formula  space group  system  theory  remark  result  measured
C2N3Ti2W3  P3m1, #156  F_C (next to 6 W), 1 in 8  r2SCAN meta-GGA  -  substitution energy 2.8 eV  -
L12 Ni3Pt  -  Pd_Ni, 1 in 24  GAM  -  density of electronic states g(E) within roughly 0.4 eV on either side of the Fermi level 1.435 states/eV per atom; spin polarisation near the Fermi level -72.69 %; net spin magnetisation per cell 20.97 Bohr magnetons; maximum spin magnetic moment on a single atom 0.810 Bohr magnetons  -
AuLa2Si2Zn  P-6m2, #187  -  DFT (PBEsol)  -  average volume per atom 22 Å³ per atom  -
Ni2Si2TiW  P21/m, #11  Cu_Ni (site 2 of 2), 1 in 8  DFT (PBEsol)  -  substitution energy 1.0 eV  -
(001) Cu2Ge surface  P4/nmm, #129  11.9 Å film  r²SCAN+SOC  -  vacuum work function 4.7 eV  -
scheelite-type yttrium vanadate  -  Lu_Y, 1 in 8  DFT (PBEsol)  -  lattice parameter a 4.999 angstrom; c-axis length 11.11 angstrom; mean dopant–neighbour distance over the 8 closest atoms 2.320 angstrom; ΔV_atom/V_atom -0.464 %  -
(111) L12 Pt3Zr surface  -  9.2 Å film  vdW-DF-cx  doubtful: it includes the strain energy of another functional's geometry  specific surface energy 2.3 J m-2  -
Al3GaN6Sc2  P4mm, #99  Y_Sc (site 1 of 2), 1 in 8  HSE06 hybrid DFT  doubtful: it includes the strain energy of another functional's geometry  substitution energy 2.1 eV  -
Ge2NiTi  P4/nmm, #129  -  HSE06 hybrid DFT  -  density of electronic states g(E) within roughly 0.2 eV on either side of the Fermi level 0.512 states/eV per atom  -
(001) Al4FeY surface  Pmma, #51  6.7 Å film  r2SCAN meta-GGA  -  specific surface energy 1.5 J m-2  -
FeRhNi2  I4/mmm  (100) surface, 5.3 Å film  r2SCAN meta-GGA  -  specific surface energy 2.5 J m-2  -
HgMgO2  R-3m, #166  Cu_Mg, 1 in 13  DFT (PBEsol)  -  substitution energy 5.1 eV  -
(100) Ge2WZr2 surface  P4/mbm, #127  6.8 Å film  r²SCAN+SOC  -  vacuum work function 4.0 eV  -
PdSrTe  P63/mmc, #194  V_Pd^{0}, 24-atom cell  OFR2  -  calculated E_gap (HOMO-LUMO) 0.188 eV  -
(100) copper(II) tantalate surface  P-1, #2  3.6 Å film  r2SCAN meta-GGA  not the ground state  net magnetization 0.1 Bohr magnetons per atom  -
GeMn3  R-3m, #166  -  SOGGA11  -  density of electronic states g(E) within roughly 0.4 eV on either side of the Fermi level 1.475 states/eV per atom; spin polarisation near the Fermi level 37.64 %; maximum spin magnetic moment on a single atom 1.744 Bohr magnetons  GeMn3 (P63/mmc): ordered moment 2.5 μB (for Mn, roughly, at 100 K, by neutron diffraction, on a powder)
wadsleyite (dimagnesium silicate)  -  In_Si, 1 in 4  r²SCAN+D3(BJ)-ATM  -  calculated largest Eg near the Fermi energy 3.996 eV; calculated E_gap (HOMO-LUMO) 0.228 eV  undoped Mg2SiO4 (forsterite, Pnma): band gap 7.8 eV
Zn4SSe3  Cm  neutral S vacancy, 32-atom cell, from the pure elements  DFT-LDA  doubtful: it includes the strain energy of another functional's geometry  formation energy 4.4 eV  -
Sn3Pt2S10  C2/m  As substituting for S (site 1 of 5), 1 in 30  DFT-LDA  doubtful  net spin magnetisation per cell 0.372 Bohr magnetons; maximum spin magnetic moment on a single atom 0.067 Bohr magnetons  -
Nb5V  C2/m  (110) surface, 12.2 Å film  HSE06 hybrid DFT  -  density of electronic states g(E) within roughly 0.2 eV on either side of the Fermi level 0.945 states/eV per atom  -
monoclinic As2Se3  P21/c  -  DD-r²SCANH  -  calculated largest Eg near the Fermi energy 2.080 eV; calculated E_gap (HOMO-LUMO) 2.080 eV  band gap 1.8 eV
(100) Cl5Cs2Ni surface  I4mm, #107  18.0 Å film  vdW-DF2  doubtful: it includes the strain energy of another functional's geometry  specific surface energy 0.2 J m-2  -
(100) AgAuMn surface  I4mm, #107  8.3 Å film  HSE06 hybrid DFT  doubtful: it includes the strain energy of another functional's geometry  specific surface energy 1.1 J m-2  -
(110) Ni3Sr2 surface  Cmce, #64  6.7 Å film  SevenNet-l3i5 (machine-learned potential)  -  specific surface energy 0.6 J m-2  -